Calculated properties

TaNi2Cu (I4/mmm) was studied in MACE-MPA-0 (machine-learned potential), where its modulus of rigidity (Hill average) equals 89.49 GPa, its Young's modulus (Voigt–Reuss–Hill average) equals 233.8 GPa, its C11 equals 266.3 GPa, its C12 equals 150.5 GPa, its C13 equals 172.7 GPa and its C33 equals 293.7 GPa.

hexagonal RbAlSi (P63/mmc, no. 194) was studied in DFT-HSE06, where its calculated direct band gap equals 1.074 eV.

rhombohedral In2Ga2S3Se (R3m, no. 160) was studied in r2SCAN0, where its calculated VBM–CBM gap equals 2.57 eV.

orthorhombic Ti2VAlN2 (Imm2, no. 44) was studied in PET-OMat-S (machine-learned potential), where its volume equals 11.8 Å3/atom.

Within B3PW91, triclinic Zr3PtS4Se2Te2 (P1, no. 1) is found to have a calculated VBM–CBM gap of 1.18 eV.

Within DFT-PBEsol, CrPd3 (Pm-3m) (on the lattice of CrRh3) is found to have a lowest Γ-point phonon frequency excluding acoustic modes (imaginary reported as negative) of 174.4 1/cm.

orthorhombic Fr2K6Te3Se (Fmm2, no. 42) was studied in DD-RSH-CAM, where its calculated direct band gap equals 3.642 eV.

Within DFT-r2SCAN, cubic CaYAgIn (F-43m, no. 216) is found to have an a of 7.446 Å, a density ρ of 5.657 g/cm³ and an average nearest-neighbour interatomic distance of 3.224 Å.

rhombohedral ordered Sc0.5Al0.5N (R3m, no. 160) (8 GPa) was studied in DFT-PBEsol (remark: doubtful), where its average electron effective mass equals 1.61 m_0.

tetragonal CsCd4P2As (P4/mmm, no. 123) was studied in optB88-vdW, where its ΔHf equals -0.27 eV/atom.

Within LDA (VWN), trigonal Ti4S2Se5Te (P3m1, no. 156) is found to have a DOS near EF (about ±0.4 eV) of 0.437 states/eV per atom.

rhombohedral NiPbO3 (R-3, no. 148) was studied in DFT-r2SCAN, where its average nearest-neighbour interatomic distance equals 1.924 Å, its a equals 4.906 Å and its mean Pb–neighbor distance (6 nearest neighbors) equals 2.737 Å.

orthorhombic ordered Ga0.5In0.5N (Pmn21, no. 31) (same cell size and shape as ScInN2) was studied in DFT-HSE06, where its calculated direct band gap equals 0.857 eV. In experiments on Ga0.5In0.5N (alloy, wurtzite, P63mc), the band gap is 1.75 eV (film, 295 K, optical absorption).

Within SevenNet-l3i5 (machine-learned potential), HfZr2NbN4 (Pmmm) is found to have a ΔHf of -1.56 eV/atom.

Within HLE17, InGaF6 (R-3) is found to have a calculated VBM–CBM gap of 5.89 eV.

tetragonal Mn3Pt2 (P4/mmm, no. 123) was studied in DFT-r2SCAN (remark: not the ground state; doubtful; without LO-TO splitting), where its highest Γ-point phonon frequency equals 262 1/cm.